DFT results

r2SCAN, at 300 K with vibrations gives perovskite RuPrO3 an equilibrium volume at 300 K (r2SCAN + phonons) of 12.52 Å³ per atom.
r2SCAN, at 300 K with vibrations gives Nb3AsTe3 (space group P63/m) an equilibrium volume at 300 K (r2SCAN + phonons) of 24.64 Å³ per atom.
r2SCAN, at 300 K with vibrations predicts that Al3NdBaO7 (space group Cmm2) has an equilibrium volume at 300 K (r2SCAN + phonons) of 14.11 Å³ per atom.
In experiments on CdGeP2 (I-42d), the volume is 22.15 Å³/atom (diffraction). r2SCAN, at 300 K with vibrations predicts that cadmium germanium phosphide chalcopyrite has an equilibrium volume at 300 K (r2SCAN + phonons) of 22.63 Å³ per atom.
r2SCAN, at 300 K with vibrations predicts that Mg2Si2As3P (space group C2) has an equilibrium volume at 300 K (r2SCAN + phonons) of 22.87 Å³ per atom.
r2SCAN, at 300 K with vibrations gives Y4Ir3Ge (space group Pmm2) an equilibrium volume at 300 K (r2SCAN + phonons) of 22.10 Å³ per atom.
r2SCAN, at 300 K with vibrations predicts that Pd9MnLa2 (space group P4/mmm) has an equilibrium volume at 300 K (r2SCAN + phonons) of 17.61 Å³ per atom.
r2SCAN+rVV10, at 300 K with vibrations predicts that AlBa2LiGe2 (space group Ibam) has an equilibrium volume at 300 K (r2SCAN + phonons) of 27.03 Å³ per atom.
As measured, Mg23Sr6 (Fm-3m) has a volume of 28.60 Å³/atom (diffraction). r2SCAN, at 300 K with vibrations predicts that Mg23Sr6 (space group Fm-3m) has an equilibrium volume at 300 K (r2SCAN + phonons) of 29.06 Å³ per atom.
r2SCAN, at 300 K with vibrations predicts that CoPrSrO4 (space group I4mm) has an equilibrium volume at 300 K (r2SCAN + phonons) of 12.66 Å³ per atom.
r2SCAN, at 300 K with vibrations gives Ba3Hf2O7 (space group I4/mmm) an equilibrium volume at 300 K (r2SCAN + phonons) of 15.99 Å³ per atom.
r2SCAN, at 300 K with vibrations predicts that scheelite lithium lutetium fluoride has an equilibrium volume at 300 K (r2SCAN + phonons) of 11.63 Å³ per atom.